Computed values

MnZnTe2 in P-4m2; HSE06; calculated energy gap: 2.24 eV [experimental value: MnZnTe2 (alloy, F-43m): optical gap = 2.0 eV (UV-vis-NIR absorption edge)]